At the HSE06 level, Cd1 Rb1 Sc1 Se3 (P2_1/m) shows a computed direct band gap of 2.67 eV, a computed E_gap with SO coupling of 2.54 eV and a computed direct band gap with SOC of 2.54 eV.

At the HSE06 level, Bi1 Gd3 O3 (C2/m) shows a computed direct band gap of 0.88 eV.

According to HSE06, ordered Zr0.5Ti0.5I3 (C2/m) has a computed direct band gap of 1.41 eV and a computed E_gap with SO coupling of 1.35 eV.

At the r2SCAN+rVV10 level, NpBr3Cl (Pmma) shows a computed direct band gap of 1.43 eV and a computed E_gap with SO coupling of 1.22 eV.

According to HSE06, Cl4 K1 Rb1 Sn1 (I4mm) has a computed direct band gap of 2.02 eV, a computed E_gap with SO coupling of 1.83 eV and a computed direct band gap with SOC of 1.83 eV.

According to HSE06, Ca1 Cl3 Cu1 (C2/c) has a computed direct band gap of 4.05 eV and a computed E_gap with SO coupling of 3.97 eV.

According to HSE06, TiV2Se4S2 (P3m1) has a computed direct band gap of 0.88 eV.

According to HSE06, Ra2CdPoO6 (Fm-3m) has a computed direct band gap of 0.78 eV, a computed E_gap with SO coupling of 0.79 eV and a computed direct band gap with SOC of 0.79 eV.

According to r2SCAN+rVV10, C15H13N3 (P2_1) has a computed direct band gap of 3.86 eV.

At the HSE06 level, SrMnO2Cl (Cmcm) shows a computed direct band gap of 5.02 eV.

According to HSE06, C18H28CoN14O2S2 (P-1) has a computed direct band gap of 3.93 eV.

According to HSE06, Fe7(PO4)6 (P-1) has a computed direct band gap of 1.48 eV.

According to HSE06, LiCaGdS3 (C2/m) has a computed direct band gap of 2.63 eV.

According to HSE06, Na4FeO3 (Cc) has a computed direct band gap of 2.58 eV.

According to HSE06, Al2MoO6 (P42/mnm) has a computed direct band gap of 2.21 eV and a computed E_gap with SO coupling of 2.21 eV.

At the GW (G0W0 from HSE06) level, Ag2 Ge1 Hg1 S2 Te2 (Fmm2) shows a computed direct band gap of 0.81 eV, a quasiparticle renormalization factor Z at the VBM of 0.76 and a QP weight at the CBM of 0.78.

As measured, Br2 Cl4 Rb2 Zr1 (alloy, Fm-3m) has an optical gap of 3.78 eV (optical band gap). According to r2SCAN+rVV10, Br2 Cl4 Rb2 Zr1 (I4/mmm) has a computed direct band gap of 3.44 eV.

According to HSE06, (NH4)2PaF7 (P21/c) has a computed direct band gap of 6.35 eV, a computed E_gap with SO coupling of 5.98 eV and a computed direct band gap with SOC of 5.98 eV.

According to HSE06, K8P2S (Immm) has a computed direct band gap of 1.37 eV and a computed E_gap with SO coupling of 1.31 eV.

As measured, PtO2 (P-3m1) has a band gap of 1.8 eV (nanostructure, quoted from Jin et al.). According to HSE06, α-PtO2 (P-3m1) has a computed direct band gap of 3.60 eV, a computed E_gap with SO coupling of 3.04 eV and a computed direct band gap with SOC of 3.60 eV.

According to HSE06, NiO2 (P63mc) has a computed direct band gap of 2.78 eV and a computed E_gap with SO coupling of 2.52 eV.

According to HSE06, F6 N1 O2 Rh1 (P2/m) has a computed direct band gap of 2.07 eV.

At the HSE06 level, WMo2Se2S4 (P3m1) shows a computed direct band gap of 1.21 eV, a computed E_gap with SO coupling of 1.08 eV and a computed direct band gap with SOC of 1.08 eV.

According to HSE06, Al1 La3 Se7 V1 (P6_3) has a computed direct band gap of 2.56 eV.